Q: What does RPBE give for InGa5P4 [R3m]?
A: The theoretical VBM–CBM gap is 0.00 eV.

Task: estimate the GGA-PBEsol result for tetragonal TiZrS$_{4}$ [P$\bar{4}$m2] (remark: doubtful: it includes the strain energy of another functional's geometry).
Answer: E$_{f}$ -1.26 eV per atom

Q: What does rev-vdW-DF2 give for FeC2N2O2 [C2/m]?
A: The average distance from the O site to its first coordination shell is 1.235 Å.

Task: estimate the GGA-PBE result for trigonal LiNaS$_{2}$ [P$\bar{3}$m1].
Answer: effective mass of electrons 0.51 m₀

Task: estimate the GGA-PBE result for orthorhombic AlInAsSb [Pmm2] ((001) biaxial strain, ε = -0.5%).
Answer: cell length a 4.323 Å, b 4.365 Å, cell parameter along the c axis 6.215 Å, D$_{calc}$ 4.792 g/cm³, mean nearest-neighbor separation 2.608 Å and shortest Al nearest-neighbour distance 2.540 Å

Task: estimate the LDA result for monoclinic V$_{2}$O$_{4}$Se [C2/m] (under 6 GPa).
Answer: volume 16.4 Å³ per atom

Q: What does PET-OMat-S (machine-learned potential) give for tetragonal VSr$_{2}$ScO$_{6}$ [P4/mmm]?
A: The polycrystalline shear modulus in the Voigt-Reuss-Hill approximation is 87.01 GPa, the E$_{Hill}$ is 216.4 GPa, the elastic tensor component C$_{11}$ is 274.2 GPa, the elastic tensor component C$_{12}$ is 71.01 GPa, the elastic tensor component C$_{13}$ is 72.35 GPa and the elastic tensor component C$_{33}$ is 285.7 GPa.

Task: estimate the GGA-PBE result for rhombohedral Sn$_{2}$NiCu$_{4}$Ag [R3m].
Answer: volume 15.3 Å³ per atom

Q: What does r2SCAN+D3(BJ) give for monoclinic W$_{4}$SeTe$_{7}$ [Pm]?
A: The volume is 25.5 Å³ per atom.

Task: estimate the PET-MAD-S 1.6 (machine-learned potential) result for tetragonal TaHfC$_{2}$ [P4/mmm].
Answer: polycrystalline shear modulus in the Voigt-Reuss-Hill approximation 158.6 GPa, E$_{Hill}$ 390.2 GPa, elastic tensor component C$_{11}$ 442.0 GPa, elastic tensor component C$_{12}$ 205.2 GPa, elastic tensor component C$_{13}$ 75.98 GPa and elastic tensor component C$_{33}$ 570.5 GPa
Experiment gives TaHfC2 (alloy, Fm-3m) a Young's modulus of 549 GPa (95.7% dense).

Q: What does GGA-PBE give for trigonal Nb$_{2}$Se$_{3}$Te [P3m1]?
A: The density of states within about 0.2 eV of the Fermi energy is 0.873 states/eV per atom.

Q: What does PBE+U give for hexagonal Bi$_{3}$Y$_{2}$Eu$_{3}$ [P6$_{3}$/mcm]?
A: The cell length a is 9.509 Å and the cell parameter along the c axis is 6.847 Å.

Q: What does GGA-PBEsol give for tetragonal Ge [P4$_{3}$2$_{1}$2] (+1.5% [110] uniaxial strain)?
A: The volume is 20.8 Å³ per atom.
In experiments on unstrained Ge (P43212), the volume is 20.45 Å³/atom (diffraction).

Q: What does CHGNet 0.3.0 (machine-learned potential) give for beta-Si3N4 [P63/m] (at 3 GPa)?
A: The volume is 10.5 Å³ per atom.
As measured, Si3N4 (P63/m) at ambient pressure has a volume of 10.42 Å³/atom (diffraction).

Q: What does r2SCAN+rVV10 give for a 2D sheet of WTe$_{2}$ (uniaxial ΔL/L$_{0}$ = +0.8% along the in-plane direction orthogonal to a shortest lattice vector)?
A: The strain energy is 0.647 meV per atom and the uniaxial stress (tension positive) is 0.737 N/m.

Q: What does r²SCAN give for elpasolite Cs2LiYCl6 [Fm-3m]?
A: The effective mass of electrons is 1.41 m₀.

Task: estimate the HSE06@PBE result for tetragonal ZrGeO$_{4}$ [I$\bar{4}$m2].
Answer: theoretical min. direct gap 5.092 eV

Q: What does GGA-PBEsol give for PtCoSi2 [Pmc21] (+2.4% uniaxial strain along [100])?
A: The density of states within about 0.2 eV of the Fermi energy is 0.195 states/eV per atom.

Task: estimate the GGA-PBEsol result for orthorhombic Na$_{2}$SiO$_{3}$ [Cmc2$_{1}$] ((010) biaxial strain, ε = +1%).
Answer: strain energy 0.755 meV per atom and direction-averaged in-plane stress σ$_{ip}$ (positive for tension) 1.116 GPa

Q: What does GGA-PBEsol give for orthorhombic AlCuAgPt [Pmmm] ((001) biaxial strain, ε = +1%)?
A: The density of states within about 0.2 eV of the Fermi energy is 0.378 states/eV per atom, the ⟨v$_{F}$⟩ is 6.821 10⁵ m/s and the strain energy is 1.666 meV per atom.

Q: What does GGA-PBE give for orthorhombic Ni$_{5}$Co$_{3}$B$_{4}$ [Amm2] ((001) biaxial strain, ε = -3%)?
A: The maximum distance from B to its first-shell neighbors is 2.187 Å and the out-of-plane strain normal to (001) is 2.745 %.

Q: What does GGA-PBE give for chalcopyrite MgSiP$_{2}$ ((001) biaxial strain, ε = -1.5%) (remark: without LO-TO splitting)?
A: The maximum zone-center phonon frequency (no LO-TO splitting) is 467 cm-1.

Task: estimate the r²SCAN result for trigonal Sn$_{6}$AgCuAu$_{4}$ [P3m1] (+1.5% [0001] uniaxial strain).
Answer: theoretical VBM–CBM gap 0.00 eV

Q: What does GGA-PBEsol give for rhombohedral BiFeO3 [R3c] (+2.4% biaxial strain in the (0001) plane)?
A: The cell length a is 5.678 Å, the cell parameter along the c axis is 13.38 Å, the D$_{calc}$ is 8.346 g/cm³, the mean nearest-neighbor separation is 2.023 Å, the shortest Fe nearest-neighbour distance is 1.955 Å and the maximum distance from Fe to its first-shell neighbors is 2.141 Å.
When unstrained BiFeO3 (rhombohedral R3c) is measured, the density is 8.33 g/cm³ (powder, X-ray density, XRD Rietveld). When unstrained BiFeO3 (R3c) is measured, a = 5.572, c = 13.853 Å (295 K, X-ray powder diffraction).

Task: estimate the GGA-PBEsol result for SrMgH4 [P4/mmm].
Answer: density of states within about 0.2 eV of the Fermi energy 0.061 states/eV per atom

Q: What does GGA-PBEsol give for rhombohedral WTiCP [R3m] ((10$\bar{1}$0) biaxial strain, ε = +3.6%)?
A: The cell length a is 3.107 Å, the cell parameter along the c axis is 18.20 Å, the D$_{calc}$ is 8.743 g/cm³, the mean nearest-neighbor separation is 2.206 Å, the shortest Ti nearest-neighbour distance is 2.084 Å and the maximum distance from Ti to its first-shell neighbors is 2.133 Å.

Task: estimate the GGA-PBEsol result for Na2TiO3 [C2/c] (-0.5% uniaxial strain along [001]).
Answer: cell length a 5.302 Å, b 9.189 Å, cell parameter along the c axis 10.85 Å, D$_{calc}$ 3.615 g/cm³, mean nearest-neighbor separation 2.068 Å and shortest Ti nearest-neighbour distance 1.972 Å
In experiments on unstrained Na2TiO3 (phase not stated), the density is 3.19 g/cm³.

Q: What does HSE06@PBE give for monoclinic Ge$_{3}$Si$_{3}$N$_{8}$ [C2] ((100) biaxial strain, ε$_{∥}$ = -3%, ε$_{⊥}$ = 0)?
A: The theoretical min. direct gap is 5.085 eV.

Q: What does GGA-PBEsol give for Ti4H5 [P-42m] (+3% biaxial strain in the (001) plane)?
A: The theoretical VBM–CBM gap is 0.00 eV.

Q: What does r²SCAN give for wurtz-stannite Cu$_{2}$MgSiSe$_{4}$ (-4.5% [100] uniaxial strain)?
A: The cell length a is 7.591 Å, the b is 6.920 Å, the cell parameter along the c axis is 6.572 Å, the D$_{calc}$ is 4.765 g/cm³, the mean nearest-neighbor separation is 2.348 Å and the shortest Mg nearest-neighbour distance is 2.544 Å.
Experimentally, Cu2MgSiSe4 (Pmn21) has a = 7.953, b = 6.797, c = 6.507 Å (293 K, diffraction, on the paper's own axes). Experimentally, unstrained Cu2MgSiSe4 (orthorhombic, Pmn21) has a density of 4.676 g/cm³ (single crystal, calculated from X-ray cell).

Q: What does PBE+D3(BJ) give for β-Ga$_{2}$O$_{3}$ [C2/m] ((100) biaxial strain, ε$_{∥}$ = +2%, ε$_{⊥}$ = 0)?
A: The theoretical VBM–CBM gap is 1.89 eV.
When unstrained Ga2O3 (β, C2/m) is measured, the band gap is 4.6 eV.

Q: What does revPBE+D3(BJ) give for α-HgS ((0001) biaxial strain, ε = -2%)?
A: The effective mass of electrons is 0.64 m₀.
Experiment gives unstrained HgS (zinc blende, F-43m) an electron mass of 0.05 m_e.